DFT results

Q: What does GGA-PBE give for Na6Sn2S7 in C2/c (-0.75% biaxial strain in the (100) plane)?
A: The cell volume per atom is 25.6 A^3/atom.
In the lab, unstrained Na6Sn2S7 (C2/c) shows a volume of 24.72 Å³/atom (diffraction).